{"formula": "Al2PSb", "sg": "P3m1", "xc": "GW (G₀W₀@PBE)", "computed minimum direct band gap [eV]": 1.026}
{"formula": "AlB3N3P", "sg": "Cm", "case": "-0.5% uniaxial strain along [001]", "xc": "DFT (LDA)", "cell length a [Å]": 19.82, "unit cell dimension b [Å]": 2.672, "c [Å]": 5.150, "density ρ [g cm⁻³]": 3.304, "mean nearest-neighbour (NN) spacing [Å]": 1.623, "minimum first-shell coordination distance d_min of N [Å]": 1.481}
{"formula": "rubidium vanadium fluoride (RbVF3)", "sg": "P63/mmc", "xc": "DFT-PBEsol", "remark": "doubtful: it relaxed to a cell whose proportions differ from the given one's by over 8%", "cell volume per atom [Å^3/atom]": 15.3, "experiment": "RbVF3 (Pm-3m): volume 14.63 Å³/atom (diffraction)"}
{"formula": "Ga2B3N3P2", "sg": "Cm", "case": "at 15 GPa", "xc": "DFT-PBEsol", "hole eff. mass (directional harmonic avg.) [m0]": 0.372}
{"formula": "Zr4C3N", "sg": "Pm-3m", "xc": "DFT-PBEsol", "bulk modulus B_0 [GPa]": 246}
{"formula": "Pd2Ni3", "sg": "Immm", "case": "no spin", "xc": "DFT-r2SCAN", "remark": "doubtful", "density of states within about 0.4 eV of the Fermi energy [states/eV per atom]": 1.820}
{"formula": "PdNi3Si4", "sg": "Pmc21", "xc": "PBE+rVV10L", "remark": "doubtful: it includes the strain energy of another functional's geometry", "formation enthalpy [eV per atom]": -0.51}
{"formula": "Zr2TaNbN4", "sg": "Pmm2", "case": "-1% biaxial strain in the (001) plane", "xc": "DFT-r2SCAN", "largest N–ligand distance in the first coordination shell [Å]": 2.305, "lattice strain perpendicular to the (001) planes [%]": 0.611}
{"formula": "orthorhombic ZnSiN2", "sg": "Pna21", "case": "-1.5% uniaxial strain along [100]", "xc": "DFT-PBEsol", "cell length a [Å]": 5.162, "unit cell dimension b [Å]": 6.276, "c [Å]": 5.038, "density ρ [g cm⁻³]": 4.944, "mean nearest-neighbour (NN) spacing [Å]": 1.812, "minimum first-shell coordination distance d_min of Zn [Å]": 2.023, "experiment": "ZnSiN2 (Pna21): a = 5.246, b = 6.28, c = 5.022 Å (powder XRD, on the paper's own axes)"}
{"formula": "Bi4AsO4Br", "sg": "C2/m", "case": "external pressure of 2 GPa", "xc": "PBEsol0", "computed E_gap [eV]": 0.98}
{"formula": "TaNbAsP", "sg": "Imm2", "case": "+3% uniaxial strain along [100]", "xc": "PET-MAD-S 1.6 (machine-learned potential)", "cell volume per atom [Å^3/atom]": 16.9}
{"formula": "TaAsO", "sg": "P21/c", "xc": "TPSS", "remark": "doubtful: it includes the strain energy of another functional's geometry", "formation enthalpy [eV per atom]": -1.23}
{"formula": "ordered ZnSn0.5Ge0.5N2", "sg": "Pc", "xc": "DFT-PBE", "bulk modulus B_0 [GPa]": 146}
{"formula": "vanadium tungsten hafnium nitride (V2WHfN4)", "sg": "P3m1", "xc": "PET-OMat-S (machine-learned potential)", "bulk modulus B_0 [GPa]": 308}
{"formula": "lonsdaleite (carbon)", "sg": "P63/mmc", "case": "external pressure of 6 GPa", "xc": "PBEsol+D3", "computed minimum direct band gap [eV]": 4.947, "experiment": "C (diamond, Fd-3m) at ambient pressure: smallest direct gap 7.0 eV (approximate, optical spectrum threshold)"}
{"formula": "ScRuFe2O6", "sg": "R3", "xc": "DFT-PBEsol", "magnetization M [μ_B/atom]": 0.10}